According to DFT-r2SCAN, Zr2CN (space group C2/m) (+1.2% isotropic strain within the (001) plane) has a volume of 12.8 Å³/atom.

At the WC level, awaruite (FeNi3) (uniaxial ε_[001] = +1.5%, ε⊥ = 0) shows a theoretical band gap of 0.00 eV.

According to PET-OMat-S+D3(BJ) (machine-learned potential), In2SeS (space group R3m) has an elastic constant C44 of 11.12 GPa and a Poisson's ratio (Hill average) of 0.268.

According to DFT-PBE, ordered AlP0.25As0.75 (space group Pmm2) (-1.6% isotropic strain within the (001) plane) has a theoretical smallest direct gap of 1.546 eV.

According to DFT-PBEsol, Hf2CN (space group C2/m) has a lattice constant a of 10.68 Å, a lattice constant b of 3.222 Å, a lattice constant c of 9.136 Å, a density of 13.44 g/cm³, a mean distance to the nearest neighbour of 2.248 Å and a β of the conventional cell of 115.4 °.

According to DFT-PBEsol, MnFeNi2 (space group Imm2) (+1% isotropic strain within the (001) plane) has a net moment of 0.00 μB/atom.

According to PBE+D3(BJ), GeC3 (space group P-6m2) (on the lattice of SiC3) has a mean distance to the nearest neighbour of 1.637 Å and a mean distance from the Ge site to its 3 nearest neighbours of 1.637 Å.

According to DFT-PBE, CoNiSi (space group F-43m) (fixed PtNiSi cell) has a density of states at the Fermi level of 2.211 states/eV per atom, a mean Fermi velocity of 1.405 10⁵ m/s, a spin polarisation near the Fermi level of -75.75 % and a largest spin moment on one atom of 1.572 μB.

At the DFT-PBEsol level, Ta2O5 (space group C2/m) (initial space group C2/m) shows a theoretical band gap of 2.04 eV. Measurements on Ta2O5 (Amm2) find a band gap of 4.0 eV (powder, diffuse reflectance).

According to PBE+U, BaTiO2S (space group P4/mmm) (at p = 7.5 GPa) has a theoretical band gap of 0.83 eV.

According to DFT-PBE, LaRu3Si2 (space group P6/mmm) (+4.5% biaxial strain in the (0001) plane) has a volume of 17.1 Å³/atom. When unstrained LaRu3Si2 (P63/m) is measured, the volume is 16.55 Å³/atom (diffraction).

According to DFT-PBEsol, ordered In0.5Ga0.5P (space group P3m1) (+3% [11-20] uniaxial strain) has a lattice constant a of 3.988 Å, a lattice constant c of 13.13 Å, a density of 4.438 g/cm³, a mean distance to the nearest neighbour of 2.422 Å, a shortest distance from P to its first shell of neighbours of 2.360 Å and a longest distance from P to its first shell of neighbours of 2.550 Å.

At the DFT-PBEsol level, In4GaAlSb6 (space group Cm) shows an energy of formation of -0.08 eV/atom.

At the r2SCAN+D3(BJ) level, CuInAsCl (space group R3m) (fixed CuGaAsCl cell) (remark: doubtful) shows a density of states within about 0.2 eV of the Fermi level of 0.423 states/eV per atom.

At the PBE+D3(BJ) level, GeF2 (space group Pnma) (+3% isotropic strain within the (010) plane) shows a longest distance from Ge to its first shell of neighbours of 1.996 Å and a strain normal to the (010) plane of -0.944 %.

According to DFT-PBEsol, CeSnO4 (space group C2/c) has a mean distance from the Sn site to its 6 nearest neighbours of 2.097 Å.

According to DFT-PBE, Zr3Ge2O10 (space group I4/mmm) (at p = 1.5 GPa) (remark: doubtful) has a density of states within about 0.4 eV of the Fermi level of 0.068 states/eV per atom.

At the PET-OMAD-S (machine-learned potential) level, rock-salt CsCl shows a volume of 40.9 Å³/atom. Experiment gives CsCl (Fm-3m) a volume of 43.24 Å³/atom (diffraction).

According to PET-OMat-S (machine-learned potential), W2TeO9 (space group Cmmm) has a volume of 14.2 Å³/atom.

According to DFT-PBEsol, Ti2Ni2GeSi (space group P21/m) (+1% biaxial strain in the (010) plane) has a volume of 13.3 Å³/atom.

According to DFT-PBEsol, rock-salt ZrN (space group Fm-3m) has a bulk modulus of 270 GPa. Experiment gives ZrN (Fm-3m) a bulk modulus of 216 GPa (single crystal, from measured single-crystal elastic constants).

According to MACE-MPA-0 (machine-learned potential), Mn2ZrPbO6 (space group R3) has a bulk modulus of 118 GPa.

According to DFT (LDA), FeB-type TiSi (space group Pnma) has a density of states within about 0.4 eV of the Fermi level of 0.390 states/eV per atom.

At the DFT (LDA) level, NaBiTi2O6 (space group P4mm) (+1.5% isotropic strain within the (001) plane) (remark: doubtful) shows a hole mass (harmonic mean over directions) of 1.558 m_e.